DFT results

At the HSEsol level, PbTi2SnO6 in P4mm (-1.5% biaxial strain in the (110) plane) shows a computed energy band gap of 1.87 eV.
At the DFT (PBE) level, WMo2ReS8 in P3m1 (under +4.5% shear between [1-100] and [11-20]) shows a computed energy band gap of 0.00 eV.
According to DFT (PBE), Mg2AsBr in R3m (at 2 GPa) has a computed energy band gap of 0.17 eV.
According to PW91, soda niter (NNaO<sub>3</sub>) has a computed energy band gap of 3.01 eV.
At the DFT (r2SCAN) level, Al<sub>4</sub>O<sub>5</sub> in Cmcm, no. 63 shows a computed energy band gap of 1.38 eV.
At the LDA+SOC level, Pt3SSe5 in P3m1 (+1.5% biaxial strain in the (0001) plane) shows a computed energy band gap of 0.00 eV.
At the HSE06@PBE level, cubic O<sub>3</sub>PbZr (at 2 GPa) shows a computed energy band gap of 3.50 eV.
At the DFT (PBE) level, F<sub>6</sub>NaTlZn<sub>2</sub> in Pmm2, no. 25 (at 5 GPa) shows a computed energy band gap of 3.95 eV.
In the lab, Ag (Fm-3m) shows a band gap of 0 eV (a metal, no gap). At the DFT (r2SCAN) level, Ag in Cmcm shows a computed energy band gap of 0.00 eV.
According to DFT (r2SCAN), Al<sub>2</sub>CoRu in P2<sub>1</sub>, no. 4 has a computed energy band gap of 0.00 eV.
According to LAK, AuMg<sub>3</sub> in P-6m2, no. 187 has a computed energy band gap of 0.00 eV.
At the DFT (PBE) level, γ-CuTi (under biaxial strain of +1% in the (100) plane) shows a computed energy band gap of 0.00 eV.
Experimentally, unstrained ClCs (Pm-3m) has a band gap of 8.3 eV. According to DFT (PBE), α-ClCs in Pm-3m, no. 221 (under biaxial strain of +0.75% in the (111) plane) has a computed energy band gap of 4.99 eV.
According to DFT (PBEsol), Al<sub>3</sub>NP<sub>2</sub> in I-4m2, no. 119 has a computed energy band gap of 0.76 eV.
As measured, AlN (P63mc) has a band gap of 6.2 eV (adamantine, 300 K). According to GW (G0W0 from PBE), 2H-AlN has a computed energy band gap of 5.88 eV.
According to DFT (PBEsol), LiMnNbO<sub>4</sub> in P4<sub>3</sub>22, no. 95 (remark: not the ground state) has a computed energy band gap of 0.83 eV.
At the vdW-DF-cx level, CN<sub>2</sub>Nb<sub>4</sub> in I4/mmm, no. 139 shows a computed energy band gap of 0.00 eV.
According to B3LYP, O<sub>2</sub>PbSTi in P4/mmm, no. 123 has a computed energy band gap of 1.21 eV.
At the MS2 level, GeSe<sub>4</sub>Sn in I-4, no. 82 (+1.5% biaxial strain parallel to (001), zero out-of-plane strain) shows a computed energy band gap of 1.96 eV.
Experimentally, unstrained PdSSe (PdS2 type) has a band gap of 0.65 eV. At the DFT (PBEsol) level, PdSSe in Pca2<sub>1</sub>, no. 29 (+1.5% biaxial strain parallel to (001), zero out-of-plane strain) shows a computed energy band gap of 0.00 eV.
Measurements on unstrained Si (4-layer polytype, P63/mmc) find a band gap of 1.2 eV (optical transmission). According to GLLB-SC, 2H-Si (+1% [1-100] uniaxial strain) has a computed energy band gap of 0.64 eV.
According to GW (G0W0 from PBE), cubic perovskite CaHfO3 in Pm-3m has a computed energy band gap of 5.16 eV.
According to DFT (LDA), a two-dimensional structure of GeS<sub>2</sub>Sn has a computed energy band gap of 0.98 eV.
When NbO4Sc (P2/c) is measured, the optical gap is 4.8 eV (from a fit with excitons, not a Tauc plot, at room temperature, by diffuse reflectance, on a powder). At the DFT (PBE) level, NbO<sub>4</sub>Sc in P-4m2, no. 115 shows a computed energy band gap of 1.92 eV.
At the DFT (PBEsol) level, Cs<sub>4</sub>F<sub>12</sub>PdPt in R-3m, no. 166 shows a computed energy band gap of 1.64 eV.
According to HSE06@PBE, Al<sub>2</sub>GaInSb<sub>4</sub> in Pmm2, no. 25 has a computed energy band gap of 1.08 eV.
Measurements on unstrained In2O3 (bixbyite, Ia-3) find a band gap of 2.9 eV (direct). According to HSE06@PBE, In2O3 in Pbcn (+6.75% shear strain between [010] and [100]) has a computed energy band gap of 2.11 eV.
At the PW91 level, Br<sub>3</sub>Na<sub>2</sub> in R-3c, no. 167 shows a computed energy band gap of 0.00 eV.
According to DFT (PBEsol), CTiW in Pna2<sub>1</sub>, no. 33 (lattice parameters set to WMoC values) has a computed energy band gap of 0.00 eV.
According to DFT (LDA), Si<sub>3</sub>TiV<sub>4</sub> in I4/mcm, no. 140 (under biaxial strain of +2.4% in the (001) plane) has a computed energy band gap of 0.00 eV.
According to TASK, HfO<sub>6</sub>Sn<sub>2</sub>Zr in R3m, no. 160 has a computed energy band gap of 4.05 eV.
At the DFT (r2SCAN) level, As<sub>4</sub>Li<sub>7</sub>Nb in C2/c, no. 15 shows a computed energy band gap of 1.67 eV.